Q: What does PBE0@PBE give for W<sub>4</sub>S<sub>3</sub>Se<sub>5</sub> (space group #8) (Cm-type order, 55% pairs of dissimilar atoms)?
A: The calculated band gap is 2.1 eV.

Task: estimate the PBE+D3(BJ) result for Mo4S5SeTe2 (space group P3m1) (at 4 GPa).
Answer: lattice constant a 3.207 Å, lattice constant c 24.14 Å, density 6.784 g/cm³, mean distance to the nearest neighbour 2.453 Å, shortest distance from Se to its first shell of neighbours 2.513 Å and longest distance from Se to its first shell of neighbours 2.513 Å

Task: estimate the PBE+U result for EuRhTl<sub>2</sub>Si<sub>2</sub> (space group #74).
Answer: largest spin moment on one atom 6.750 μB

Q: What does PBE give for Sn<sub>2</sub>GeGa (space group #8) (remark: doubtful: it includes the strain energy of another functional's geometry)?
A: The formation energy is 0.1 eV per atom.

Task: estimate the SevenNet-0 (machine-learned potential) result for C14 TiCr2 (space group P63/mmc).
Answer: volume 13 Å³ per atom
Measurements on it find a volume of 14.05 Å³/atom (diffraction).

Task: estimate the PBE result for palladium sulfide (space group #131).
Answer: volume 19 Å³ per atom
Experimentally, PdS (P42/m) has a volume of 17.07 Å³/atom (diffraction).

Task: estimate the r2SCAN result for SnSi<sub>7</sub> (space group #38).
Answer: calculated smallest direct gap 0.526 eV

Q: What does PBE give for SnP3 (space group R-3m) (+4.5% uniaxial strain along [0001], other dimensions held) (remark: without LO-TO splitting)?
A: The highest zone-center phonon is 397 cm⁻¹.

Task: estimate the PBEsol result for MoCu (space group #123).
Answer: lowest optical phonon at the zone centre (negative if imaginary) 166.2 cm⁻¹

Q: What does SevenNet-0 (machine-learned potential) give for Ce<sub>2</sub>Ni<sub>2</sub>In (space group #127)?
A: The volume is 21 Å³ per atom.

Task: estimate the PBE result for In<sub>3</sub>AlP<sub>3</sub>As (space group #38) (under 2 GPa).
Answer: longest distance from Al to its first shell of neighbours 2.689 Å and change in volume -2.553 %

Q: What does PBEsol give for CuMnSb (space group I-4m2)?
A: The lattice constant a is 4.241 Å, the lattice constant c is 5.936 Å, the density is 7.473 g/cm³ and the mean distance to the nearest neighbour is 2.588 Å.

Q: What does rev-vdW-DF2 give for GaB<sub>7</sub>N<sub>4</sub>Sb<sub>4</sub> (space group #25)?
A: The density of states within about 0.4 eV of the Fermi level is 0.282 states/eV per atom.

Task: estimate the PBEsol result for CdHgO<sub>2</sub> (space group #123).
Answer: density of states within about 0.2 eV of the Fermi level 0.179 states/eV per atom and mean Fermi velocity 3.558 10⁵ m/s

Q: What does r2SCAN give for monoclinic hafnium oxide (space group #14) ((001) biaxial strain, ε<sub>∥</sub> = -2.25%, ε<sub>⊥</sub> = 0)?
A: The electron effective mass is 1.18 electron masses.

Task: estimate the PBEsol result for WTiO<sub>4</sub> (space group #65).
Answer: density of states within about 0.2 eV of the Fermi level 0.611 states/eV per atom

Q: What does PBE give for C14 HfAl2 (space group P63/mmc) (+1.6% biaxial strain in the (0001) plane)?
A: The density of states within about 0.4 eV of the Fermi level is 0.390 states/eV per atom, the energy relative to the unstrained cell is 6.992 meV/atom and the mean in-plane stress, positive in tension is 3.971 GPa.

Task: estimate the HSE06 result for BaTiO3 (space group Amm2) (-1.6% biaxial strain in the (001) plane).
Answer: calculated smallest direct gap 3.746 eV
In the lab, unstrained BaTiO3 (tetragonal, P4mm) shows a smallest direct gap of 3.05 eV (single crystal, 298 K, from k^2 extrapolation, optical absorption edge).

Task: estimate the PET-OMat-S (machine-learned potential) result for Na<sub>5</sub>Cl<sub>4</sub>Br (space group #166) ((0001) plane strained biaxially by -2.25%).
Answer: energy relative to the unstrained cell 3.258 meV/atom and mean in-plane stress, positive in tension -1.013 GPa

Task: estimate the PBEsol result for ScGeSbTe<sub>4</sub> (space group #3).
Answer: density 6.072 g/cm³, mean distance to the nearest neighbour 2.857 Å, lattice constant a 7.158 Å, lattice constant b 8.420 Å, lattice constant c 7.204 Å and β of the conventional cell 109.2 °

Q: What does LDA give for TiGe<sub>3</sub>O<sub>6</sub> (space group #123)?
A: The formation energy is -1.8 eV per atom.

Q: What does r2SCAN give for Hf3Zr5N8 (space group P-6m2)?
A: The volume is 12 Å³ per atom.

Q: What does HSE03 give for CuAu-ordered GaAlN<sub>2</sub>?
A: The calculated smallest direct gap is 4.109 eV.

Task: estimate the LAK result for WAs (space group #109).
Answer: density of states within about 0.2 eV of the Fermi level 0.540 states/eV per atom and mean Fermi velocity 4.634 10⁵ m/s